First-principles data

Formula & Symmetry & experiment & Theory & Birefringence & Real part of the refractive index \\
\hline
F8 Hf7 O10 & Pc & - & HSE06, of the electrons alone, at long wavelengths & 0.179 & 1.762 \\
β-diboron trioxide & Cmc2$_{1}$ & B2O3 (amorphous): refractive index 1.485 (at 589 nm); B2O3 (hexagonal, P3121): size of the birefringence 0.033 & r2SCAN, of the electrons alone, at long wavelengths & 0.029 & 1.704 \\
sodium aluminum iodide & Pmn2$_{1}$ & - & r2SCAN, of the electrons alone, at long wavelengths & 0.030 & 1.834 \\
hafnium chloronitride & Pmmn & - & r2SCAN, of the electrons alone & 0.491 & 2.158 \\
As1 K1 Zn1 & P6$_{3}$/mmc & - & r2SCAN, of the electrons alone, at long wavelengths & 1.122 & 2.876 \\
strontium bromoiodide & Pnma & - & r2SCAN, of the electrons alone, at long wavelengths & 0.002 & 1.981 \\
As1 Na1 Sn1 & P6$_{3}$mc & - & r2SCAN, of the electrons alone, at long wavelengths & 0.613 & 3.191 \\
arsenopyrite-type RuSbTe & P2$_{1}$/c & - & r2SCAN, of the electrons alone, at long wavelengths & 0.230 & 4.462 \\
Na2Pd(CN)4 & I41/a & - & HSE06, of the electrons alone, at long wavelengths & 0.216 & 1.550 \\
chalcopyrite zinc germanium diphosphide & - & size of the birefringence 0.04 (chalcopyrite, approximate), refractive index 3.09 (chalcopyrite) & r2SCAN, of the electrons alone, at long wavelengths & 0.038 & 3.244 \\
Pt2 Se3 Tl1 & P-3m1 & - & r2SCAN, of the electrons alone & 0.011 & 4.468 \\
β-stannous sulfide & Cmcm & SnS (orthorhombic): refractive index 3.6 (single crystal, infrared, extrapolated to zero wavelength, excluding lattice and free-carrier parts, infrared reflection) & r2SCAN, of the electrons alone, at long wavelengths & 1.029 & 4.073 \\
pyrite-type CdSe$_{2}$ & - & - & r2SCAN, of the electrons alone, at long wavelengths & 0.000 & 2.984 \\
As2 Cs2 Si1 & Ibam & - & r2SCAN, of the electrons alone, at long wavelengths & 0.523 & 2.367 \\
cadmium diarsenide & I4$_{1}$22 & size of the birefringence 0.36 (at 1300 nm, optically positive, infrared dispersion of the refractive indices) & r2SCAN, of the electrons alone, at long wavelengths & 0.322 & 3.530 \\
Cs3 S10 Sc3 Zr2 & Cm & - & r2SCAN, of the electrons alone, at long wavelengths & 0.493 & 2.288 \\